Relaxed structures from a DFT study of interstitial Ru in GeSi (F-43m)

They can include metastable forms and reference structures, such as a clean host or a free molecule. Learned potentials proposed many of the starting structures, and made any amorphous part.

A periodic cell (Ge27RuSi27, charge +3, net moment 1 μB), relaxed in DD-RSH-CAM:
55
Lattice="-8.3202 0 8.3202 0 8.3202 8.3202 -8.3202 8.3202 0" pbc="T T T"
Ge -0.044 0.078 0.042
Ge -2.764 2.782 0.021
Ge -5.565 5.561 0.078
Ge -2.726 0.073 2.729
Ge -5.545 2.768 2.795
Ge -2.78 5.544 2.793
Ge -8.318 5.555 2.791
Ge -5.553 8.323 2.792
Si -4.167 4.149 4.171
Si -6.929 6.924 4.173
Si -9.691 9.705 4.185
Ge -5.542 0.005 5.543
Ge -2.783 2.773 5.545
Ge -11.064 5.57 5.534
Ge -8.312 8.32 5.55
Ge -2.784 8.322 5.548
Ge -5.552 11.074 5.547
Ge -8.315 2.777 5.554
Ge -5.548 5.545 5.55
Ge -0.033 5.565 5.563
Si -6.932 4.152 6.93
Si -4.165 6.923 6.925
Si -9.708 6.944 6.956
Si -12.466 9.671 6.954
Si -6.949 9.709 6.954
Si -9.702 12.441 6.953
Ge -5.552 2.774 8.306
Ge -8.32 5.544 8.31
Ge -2.773 5.554 8.306
Ge -11.085 8.32 8.346
Ge -5.543 8.32 8.307
Ge -8.323 11.087 8.338
Si -9.711 4.179 9.711
Si -12.464 6.942 9.736
Si -6.954 6.943 9.685
Si -15.231 9.709 9.726
Si -9.709 9.707 9.71
Si -4.185 9.705 9.694
Si -12.463 12.448 9.69
Si -6.951 12.442 9.732
Si -9.704 15.213 9.706
Ge -5.533 5.563 11.027
Ge -8.336 2.783 11.078
Ge -8.333 8.32 11.077
Ge -11.092 11.09 11.083
Si -15.26 12.457 12.449
Si -12.423 15.252 12.402
Si -9.71 6.942 12.466
Si -12.467 9.713 12.467
Si -6.953 9.672 12.47
Si -9.713 12.446 12.466
Ru -13.869 13.883 13.881
Si -9.727 9.709 15.232
Si -12.478 12.459 15.288
Si -15.313 15.244 15.34

A periodic cell (Ge27RuSi27, charge +2, net moment 2 μB), relaxed in DD-RSH-CAM with forces of up to 0.12 eV/Å left:
55
Lattice="-8.3202 0 8.3202 0 8.3202 8.3202 -8.3202 8.3202 0" pbc="T T T"
Ge -5.581 5.566 0.046
Ge -2.727 0.099 2.73
Ge -5.546 2.784 2.78
Ge -8.321 5.544 2.779
Ge -2.775 5.547 2.779
Ge -5.552 8.299 2.781
Si -4.16 4.159 4.162
Si -6.933 6.913 4.167
Si -9.679 9.721 4.191
Ge -5.548 0.053 5.549
Ge -2.776 2.784 5.546
Ge -5.548 5.534 5.549
Ge -11.058 5.564 5.518
Ge -8.319 8.299 5.547
Ge -8.321 2.783 5.553
Ge -0.039 5.564 5.585
Ge -2.778 8.297 5.553
Ge -5.548 11.003 5.551
Si -6.938 4.159 6.936
Si -9.712 6.93 6.946
Si -4.165 6.911 6.933
Si -12.466 9.7 6.95
Si -6.952 9.671 6.954
Si -9.705 12.447 6.956
Ge -11.099 2.799 8.322
Ge -5.552 2.783 8.318
Ge -8.322 5.547 8.32
Ge -11.091 8.316 8.329
Ge -5.544 8.299 8.319
Ge -8.322 11.069 8.328
Ge -11.095 13.864 8.322
Ge -8.368 0.098 8.368
Si -9.711 4.168 9.708
Si -12.47 6.931 9.711
Si -6.947 6.93 9.709
Si -15.227 9.718 9.736
Si -9.709 9.695 9.71
Si -4.19 9.718 9.684
Si -12.464 12.447 9.71
Si -6.953 12.45 9.71
Si -9.707 15.227 9.71
Ge -8.319 2.805 11.095
Ge -5.512 5.568 11.053
Ge -8.326 8.316 11.091
Ge -11.092 11.069 11.095
Si -12.414 15.279 12.416
Si -9.705 6.929 12.473
Si -12.464 9.671 12.467
Si -6.951 9.702 12.468
Si -15.234 12.446 12.502
Si -9.711 12.45 12.465
Ru -13.867 13.925 13.871
Si -9.737 9.718 15.228
Si -12.504 12.449 15.237
Si -15.32 15.278 15.325

A periodic cell (Ge27RuSi27), relaxed in DD-RSH-CAM:
55
Lattice="-8.3202 0 8.3202 0 8.3202 8.3202 -8.3202 8.3202 0" pbc="T T T"
Ge -2.724 0.113 2.732
Ge -5.566 8.247 2.733
Ge -5.555 2.801 2.754
Si -6.949 6.892 4.15
Si -4.151 4.169 4.153
Si -9.659 9.756 4.182
Ge -5.547 0.129 5.549
Ge -5.548 5.526 5.55
Ge -8.366 8.246 5.534
Ge -2.731 8.245 5.565
Ge -5.546 10.818 5.552
Ge -11.067 11.122 5.555
Ge -8.268 13.889 5.62
Si -6.946 4.168 6.946
Si -9.76 6.893 6.931
Si -4.148 6.892 6.949
Si -6.965 9.554 6.968
Si -12.46 9.753 6.953
Si -9.659 12.465 6.965
Ge -8.338 5.542 8.335
Ge -11.111 8.305 8.31
Ge -8.31 11.015 8.317
Ge -13.861 11.119 8.343
Ge -11.07 13.843 8.347
Ge -5.617 13.889 8.275
Ge -8.371 0.111 8.368
Ge -5.531 8.246 8.367
Si -9.71 4.138 9.707
Si -12.487 6.891 9.664
Si -9.708 9.664 9.711
Si -4.181 9.749 9.67
Si -15.236 9.752 9.749
Si -6.962 12.465 9.668
Si -9.71 15.28 9.709
Si -6.93 6.89 9.757
Si -12.455 12.463 9.752
Ge -11.08 5.542 11.084
Ge -8.303 8.305 11.113
Ge -11.106 11.016 11.105
Ge -8.349 13.844 11.072
Ge -13.793 13.894 11.144
Ge -16.579 11.175 11.153
Si -12.43 15.419 12.432
Si -9.657 6.891 12.489
Si -12.452 9.554 12.453
Si -6.956 9.757 12.466
Si -9.758 12.467 12.455
Si -15.116 12.427 12.618
Ge -11.15 13.887 13.805
Ge -8.351 11.123 13.865
Ru -13.869 14.086 13.87
Si -12.623 12.428 15.122
Si -9.756 9.752 15.238
Si -15.304 15.418 15.308
Ge -11.16 11.171 16.583

A periodic cell (Ge27RuSi27, net moment 2 μB), relaxed in DD-RSH-CAM with forces of up to 0.15 eV/Å left:
55
Lattice="-8.3202 0 8.3202 0 8.3202 8.3202 -8.3202 8.3202 0" pbc="T T T"
Ge -0.018 0.014 0.016
Ge -2.764 2.755 0.013
Ge -5.547 5.539 0.039
Ge -2.762 0.014 2.76
Ge -5.551 2.773 2.778
Ge -0.017 2.754 2.761
Ge -2.776 5.545 2.779
Ge -5.549 8.319 2.783
Si -4.163 4.165 4.166
Si -6.938 6.933 4.162
Si -9.709 9.71 4.171
Ge -5.548 5.547 5.55
Ge -0.03 5.537 5.549
Ge -8.316 8.319 5.55
Ge -2.78 8.318 5.549
Ge -5.549 11.061 5.549
Ge -5.545 0.036 5.552
Ge -11.065 5.539 5.553
Ge -11.094 11.093 5.553
Si -6.933 4.165 6.934
Si -9.703 6.943 6.939
Si -4.159 6.933 6.938
Si -12.472 9.713 6.946
Si -6.942 9.713 6.944
Si -9.703 12.475 6.945
Ge -8.32 5.545 8.321
Ge -11.095 8.312 8.323
Ge -5.548 8.318 8.316
Ge -13.866 11.093 8.323
Ge -8.327 11.081 8.33
Ge -11.091 13.859 8.324
Si -9.71 4.167 9.708
Si -12.479 6.945 9.717
Si -6.937 6.943 9.704
Si -15.247 9.71 9.709
Si -9.707 9.697 9.711
Si -4.171 9.712 9.709
Si -12.47 12.474 9.71
Si -6.944 12.474 9.71
Si -9.708 15.249 9.71
Ge -5.548 5.536 11.062
Ge -8.32 8.31 11.099
Ge -11.089 11.081 11.092
Ge -8.325 13.858 11.096
Si -9.712 6.942 12.482
Si -12.475 9.713 12.476
Si -6.942 9.711 12.476
Si -15.281 12.457 12.453
Si -9.713 12.476 12.477
Si -12.459 15.291 12.457
Ge -8.321 11.093 13.866
Ru -13.867 13.854 13.873
Si -9.709 9.712 15.246
Si -12.461 12.46 15.283
Si -15.278 15.291 15.283

A periodic cell (Ge27RuSi27, charge +1, net moment 3 μB), relaxed in DD-RSH-CAM:
55
Lattice="-8.3202 0 8.3202 0 8.3202 8.3202 -8.3202 8.3202 0" pbc="T T T"
Ge -0.037 0.071 0.037
Ge -2.77 2.78 0.01
Ge -5.565 5.549 0.057
Ge -2.74 0.071 2.74
Ge -5.551 2.77 2.786
Ge -8.319 5.541 2.782
Ge -2.778 5.545 2.78
Ge -5.548 8.312 2.784
Si -4.162 4.16 4.163
Si -6.931 6.928 4.167
Si -9.691 9.723 4.186
Ge -8.312 2.769 5.547
Ge -11.046 5.549 5.535
Ge -2.782 8.31 5.549
Ge -5.548 11.04 5.549
Ge -5.548 0.02 5.551
Ge -2.784 2.77 5.552
Ge -5.548 5.537 5.55
Ge -0.05 5.547 5.566
Ge -8.315 8.311 5.551
Si -6.935 4.16 6.936
Si -9.702 6.942 6.944
Si -4.164 6.927 6.933
Si -12.472 9.691 6.946
Si -6.945 9.701 6.946
Si -9.712 12.458 6.949
Ge -5.546 2.77 8.312
Ge -8.319 5.546 8.319
Ge -11.089 8.308 8.329
Ge -5.55 8.31 8.315
Ge -8.325 11.077 8.328
Ge -11.097 13.859 8.318
Si -9.71 4.174 9.708
Si -12.474 6.943 9.718
Si -6.942 6.941 9.702
Si -15.233 9.722 9.727
Si -9.708 9.699 9.711
Si -4.185 9.722 9.691
Si -12.467 12.458 9.703
Si -6.949 12.46 9.717
Si -9.708 15.232 9.71
Ge -5.53 5.547 11.044
Ge -8.33 2.781 11.087
Ge -8.325 8.308 11.092
Ge -11.09 11.078 11.093
Si -12.417 15.262 12.418
Si -9.714 6.941 12.476
Si -12.471 9.701 12.473
Si -6.944 9.692 12.474
Si -15.257 12.463 12.478
Si -9.704 12.46 12.472
Ru -13.865 13.909 13.874
Si -9.727 9.723 15.233
Si -12.482 12.466 15.259
Si -15.32 15.261 15.322
